First-principles data

GGA-PBEsol run on orthorhombic potassium niobium oxide (Amm2, no. 38), biaxially strained by -1.5% in the (100) plane finished: volume = 12.5 Å^3/atom; vs experiment: unstrained KNbO3 (Amm2): volume = 12.94 Å³/atom (diffraction)
PET-MAD-S 1.6 (machine-learned potential) run on Ga2AlNSb2 (I-4m2), -2% biaxial strain in the (110) plane finished: volume = 21.7 Å^3/atom
GFN1-xTB (tight binding) run on face-centered cubic platinum, pressurized to 12 GPa finished: volume = 16.4 Å^3/atom; vs experiment: Pt (Fm-3m) at ambient pressure: volume = 15.08 Å³/atom (diffraction)
GGA-PBEsol run on monoclinic As3Ga7Sb4 (Cm, no. 8) finished: volume = 25.9 Å^3/atom
PET-OMAD-S (machine-learned potential) run on tetragonal Bi2Ga2InP (I-4m2, no. 119), biaxially strained by +3% in the (001) plane finished: volume = 29.8 Å^3/atom
GGA-PBE run on rhombohedral Bi2FeO6Sc (R3, no. 146), biaxially strained by +1% in the (0001) plane finished: volume = 13.8 Å^3/atom
MACE-MPA-0 (machine-learned potential) run on orthorhombic I2OSr2 (Ibam, no. 72), biaxially strained by -0.5% in the (100) plane finished: volume = 32.9 Å^3/atom; vs experiment: unstrained I2OSr2 (Ibam): volume = 31.09 Å³/atom (173 K, diffraction)
GGA-PBEsol run on monoclinic Ag2CuLiLu4S8 (Cm, no. 8), biaxially strained by -2.25% in the (001) plane finished: volume = 19.9 Å^3/atom
GGA-PBE run on cubic CaFeO6PbTa (F-43m, no. 216), pressurized to 9 GPa (remark: doubtful) finished: volume = 11.4 Å^3/atom
PET-OMAD-S (machine-learned potential) run on Pt5AlP (P4/mmm) finished: volume = 14.7 Å^3/atom
PET-OMat-S (machine-learned potential) run on orthorhombic Ga3N2P (Imm2, no. 44) finished: volume = 14.4 Å^3/atom
r²SCAN run on monoclinic C5Ge2Si5 (Cm, no. 8), pressurized to 4 GPa (remark: doubtful: the cells may differ in a second way, such as a distortion that only some of them made, so their differences needn't come from the stated change) finished: volume = 12.7 Å^3/atom
MACE-MPA-0 (machine-learned potential) run on orthorhombic FeIP (Pmn21, no. 31), -2% strain applied along the [010] axis (remark: doubtful: it relaxed to a cell whose proportions differ from the given one's by over 8%) finished: volume = 19.4 Å^3/atom
SevenNet-l3i5 (machine-learned potential) run on cubic tungsten (Im-3m, no. 229), biaxially strained by -1.5% in the (110) plane finished: volume = 16.0 Å^3/atom; vs experiment: unstrained W (Im-3m): volume = 15.85 Å³/atom (298 K, diffraction)
SevenNet-0 (machine-learned potential) run on tetragonal praseodymium oxychloride (P4/nmm, no. 129), biaxially strained by +1.5% in the (001) plane finished: volume = 19.6 Å^3/atom; vs experiment: unstrained PrOCl (P4/nmm): volume = 18.63 Å³/atom (diffraction)
LDA run on tetragonal ordered InP0.5As0.5 (P-4m2, no. 115), biaxially strained by +2% in the (001) plane finished: volume = 26.4 Å^3/atom
MACE-MPA-0 (machine-learned potential) run on trigonal Cd3MgO8Zn4 (P3m1, no. 156), biaxially strained by -2% in the (0001) plane finished: volume = 13.7 Å^3/atom
PET-OMAD-S (machine-learned potential) run on trigonal CdSeTeZn (P3m1, no. 156), +0.8% strain applied along the [11-20] axis finished: volume = 28.2 Å^3/atom
PBE+D3(BJ) run on trigonal ordered W0.5Mo0.5S2 (P-3m1, no. 164), biaxially strained by +1% in the (0001) plane finished: volume = 17.6 Å^3/atom
GGA-PBE run on Ag9InSnSb (P4mm) finished: volume = 19.4 Å^3/atom
r²SCAN run on Ta3VO10 (Pm), -3% biaxial strain in the (001) plane finished: volume = 12.9 Å^3/atom
SevenNet-0+D3(BJ) (machine-learned potential) run on hexagonal ordered In0.5Ga0.5S (P-6m2, no. 187) finished: volume = 23.7 Å^3/atom
r²SCAN run on Hf3TiO8 (P4/mmm) finished: volume = 10.4 Å^3/atom
r²SCAN run on ScPb2TaO6 (Amm2) finished: volume = 13.8 Å^3/atom